Experiment gives ZrO2 (phase not stated) an electron affinity of 2.4 eV. a ZrO2(100) slab (P42/nmc) (7.2 Å film) was studied in HSE06@PBE, where its electron affinity equals 1.81 eV.
a ScInGa2O6(10-10) slab (P-3m1) (11.5 Å film) was studied in GGA-PBEsol, where its electron affinity equals 4.57 eV.
Within MS2, a two-dimensional structure of WMoS2Se2 (Cm) (1 layer) is found to have an electron affinity of 3.97 eV.
The (001) surface of InCl (Cmcm) (6.8 Å film) was studied in GGA-PBEsol, where its electron affinity equals 3.24 eV.
Within PBEsol+D3(BJ), a CuPt-ordered Ga2PAs(11-20) slab (11.8 Å film) is found to have an electron affinity of 4.07 eV.
a diamond cubic Si(001) slab (Fd-3m) (20.4 Å film, hydrogen-capped) was studied in LDA, where its electron affinity equals 4.21 eV.
Within GGA-PBE, a sheet of AlBN2 is found to have an electron affinity of 1.97 eV.
In experiments on SiO2 (amorphous), the electron affinity is 0.9 eV (300 K, approximate). Within r²SCAN, the (0001) surface of alpha-quartz SiO2 (P3221) (7.3 Å film) is found to have an electron affinity of 4.45 eV.
Within PBE+D3, an Al2NP(11-20) slab (R3m) (5.2 Å film) is found to have an electron affinity of 4.38 eV.
A sheet of 1T-HfSe2 (P-3m1) (2 layers) was studied in LDA, where its electron affinity equals 5.31 eV.
Experimentally, CdSe (hexagonal, P63mc) has an electron affinity of 4.95 eV. Within GGA-PBE, a CdSe(11-20) slab (P63/mmc) (6.1 Å film) is found to have an electron affinity of 4.71 eV.
Experiment gives the (110) surface of ZnS (F-43m) an electron affinity of 3.8 eV ((110) face, photoemission ionisation energy minus band gap). a zinc-blende ZnS(110) slab (7.6 Å film) was studied in HSE, where its electron affinity equals 3.05 eV.
A two-dimensional structure of In3Ga3Se4S2 was studied in HSE06@PBE (remark: doubtful), where its electron affinity equals 3.82 eV.
Experiment gives CuGaSe2 (I-42d) an electron affinity of 4 eV. Within r2SCAN+D3(BJ), the (110) surface of chalcopyrite CuGaSe2 (I-42d) (4.0 Å film) is found to have an electron affinity of 3.47 eV.
Experimentally, InN (P63mc) has an electron affinity of 5.7 eV. Within PBE+D3(BJ), an InN(110) slab (F-43m) (7.1 Å film) is found to have an electron affinity of 4.60 eV.
As measured, HfO2 (phase not stated) has an electron affinity of 2.5 eV. Within r2SCAN+rVV10, the (110) surface of rutile HfO2 (P42/mnm) (13.8 Å film) is found to have an electron affinity of 3.45 eV.